Simulation summary

- potassium manganese phosphide KMnP (space group P4/nmm): r²SCAN+rVV10 largest atomic moment 3.88 μB, magnetisation 0.00 T, lead of parallel spins over the best other order -472 meV per magnetic atom [expt.: ordered moment 3.96 μB (powder, for Mn, 12 K, neutron diffraction)]